Al4SnSiS2 [I-4] by PET-OMat-S (machine-learned potential) → volume 23.7 Å3/atom
ScPd4ZnGa2 [P4/mmm] by MACE-MPA-0 (machine-learned potential) (remark: doubtful: it relaxed to a cell whose proportions differ from the given one's by over 8%) → volume 15.5 Å3/atom
Li3Sb [Pm-3n] by WC → volume 17.8 Å3/atom; vs lab value: Li3Sb (Fm-3m): volume 17.75 Å³/atom (diffraction)
SrRhO6I [P312] by MACE-MPA-0+D3(BJ) (machine-learned potential) → volume 14.4 Å3/atom
Sc2AuCu [Fm-3m] by SCAN → volume 18.0 Å3/atom
2H-SiC [P63mc] by PET-MAD-S 1.6 (machine-learned potential) → volume 10.4 Å3/atom; vs lab value: volume 10.34 Å³/atom (diffraction)
Tl2PdCl3Br [Amm2] by HSE06 hybrid DFT → volume 33.3 Å3/atom
SnZr3 [I4/mmm] by HISS → volume 22.5 Å3/atom; vs lab value: SnZr3 (Pm-3n): volume 22.31 Å³/atom (diffraction)
Y4Au3Li [P4/mmm], +2.4% biaxial strain in the (001) plane by r2SCAN+SOC → volume 24.3 Å3/atom
B2 ScIr by DFT-LDA → volume 15.8 Å3/atom; vs lab value: volume 16.48 Å³/atom (diffraction)
CaCu2SiTe4 [I-42m] by DFT (PBEsol) → volume 28.7 Å3/atom
Sn3P4 [P-43m] by PET-OMat-S (machine-learned potential) → volume 25.8 Å3/atom
cubic BaF2, (110)-plane biaxial strain: -0.8% by r2SCAN meta-GGA → volume 19.6 Å3/atom; vs lab value: unstrained BaF2 (Fm-3m): volume 19.86 Å³/atom (diffraction)
TlIn3Br4 [Cmmm] by r2SCAN meta-GGA → volume 36.6 Å3/atom
CaCu2Se2 [P-3m1] by r2SCAN meta-GGA → volume 19.5 Å3/atom
BaPt2BAs [I4mm] by r2SCAN+D3(BJ) → volume 19.8 Å3/atom
Al3PAsSb [C222] by DFT (PBEsol) → volume 24.0 Å3/atom
Ti3Pt2PdIn2Al [Amm2] by r2SCAN meta-GGA → volume 16.9 Å3/atom
B5P2AsBi2 [C2] by PBEsol+D3(BJ) → volume 14.6 Å3/atom
Mg2ZnO3 [Immm] by r2SCAN meta-GGA → volume 9.4 Å3/atom
HfCuGa [Immm] by PET-OMAD-S (machine-learned potential) → volume 15.8 Å3/atom
Mg3ZnSe4 [Amm2] by DFT-LDA → volume 26.0 Å3/atom
TaMn4Os [F-43m] by WC → volume 12.1 Å3/atom
GeSi4C [Cm] by DFT (PBEsol) → volume 16.9 Å3/atom